Computed values

NiSc2Tl [P4/mmm, No. 123] by HSE -> volume 19.4 Å³ per atom
TaMo2C3 [P-6m2] by AM05 -> density of states within about 0.4 eV of the Fermi level 0.400 states/eV per atom
A15 V3Sn [Pm-3n], -1% uniaxial strain along [110] by HSE -> volume 14.8 Å³ per atom [experiment: unstrained V3Sn (Pm-3n): volume 15.44 Å³/atom (diffraction)]
HfZr2VN4 [P-6m2] by HSE -> volume 10.9 Å³ per atom
AlAsInSb [Pmm2, No. 25] by B3LYP -> volume 29.8 Å³ per atom
Ba2Zn2AsSbF2 [P4mm], -0.5% uniaxial strain along [100] by GGA-PBEsol (remark: doubtful: the smearing may have much effect on the result) -> lowest optical phonon at the zone centre (negative if imaginary) 46.46 cm⁻¹
Sn2GeS5Se [P3m1] by TASK -> mean electron mass 0.55 electron masses
ordered Ga0.25Al0.75 [C2/m, No. 12] by SCAN (remark: doubtful: it includes the strain energy of another functional's geometry) -> energy of formation 0.00 eV per atom
F6GaLa [Fm-3m, No. 225] by r²SCAN -> energy of formation -3.64 eV per atom
C6CrMoSi4 [P3m1, No. 156] by TM -> density of states within about 0.4 eV of the Fermi level 0.256 states/eV per atom, spin polarisation near the Fermi level 10.96 %, largest spin moment on one atom 2.024 μB
Ba2CdO3 [P-3m1, No. 164] by DFT-LDA -> mean electron mass 0.33 electron masses
ordered MgS0.5Te0.5 [P3m1, No. 156], +2.25% (0001) biaxial strain by HSE (remark: without LO-TO splitting) -> top optical phonon 342 cm⁻¹
Bi4Rh4S3Se [R3, No. 146] by HSE -> energy of formation -0.59 eV per atom
Hg2Mg2Se3Te [R3m, No. 160], -2% (11-20) biaxial strain by r²SCAN -> lattice constant a 4.345 Å, lattice constant c 41.69 Å, density 5.838 g/cm³, mean distance to the nearest neighbour 2.606 Å, shortest distance from Se to its first shell of neighbours 2.548 Å, longest distance from Se to its first shell of neighbours 2.678 Å
Pb3Ru5 [Cmmm, No. 65] by r²SCAN -> volume 17.2 Å³ per atom
F6SnSr [P312, No. 149] by MS0 -> theoretical smallest direct gap 6.362 eV
AgBS2 [C2/c], -2% biaxial strain in the (001) plane by rVV10 -> theoretical smallest direct gap 1.749 eV
SSeW [P-3m1, No. 164], -1.6% (0001) biaxial strain by r2SCAN+D3(BJ) -> lattice constant a 3.181 Å, lattice constant c 12.83 Å, density 8.713 g/cm³, mean distance to the nearest neighbour 2.439 Å, shortest distance from W to its first shell of neighbours 2.401 Å, longest distance from W to its first shell of neighbours 2.515 Å
Pb4SSe2Te [P4/mmm] by r²SCAN -> lattice constant a 4.410 Å, lattice constant c 12.44 Å, density 7.868 g/cm³, mean distance to the nearest neighbour 3.034 Å, shortest distance from Te to its first shell of neighbours 3.119 Å, longest distance from Te to its first shell of neighbours 3.269 Å
BIn4P4Sb [R3m, No. 160], 3 GPa by r2SCAN+SOC -> theoretical band gap 0.00 eV
Ga3La2Sc [P4/mmm, No. 123] by PET-OMat-S (machine-learned potential) -> volume 24.1 Å³ per atom
Ca2S2Te2Th [Cmmm, No. 65] by r²SCAN -> volume 31.4 Å³ per atom
La2OSn2Y2 [I4/mmm, No. 139] by r²SCAN -> resistivity at 300 K 144.1 μΩ cm
AsBiO4Y4 [Cmmm, No. 65] by r²SCAN -> density 6.084 g/cm³, mean distance to the nearest neighbour 2.464 Å, lattice constant a 5.404 Å, lattice constant b 13.15 Å, lattice constant c 5.404 Å, mean distance from Bi to its 20 nearest neighbours 3.671 Å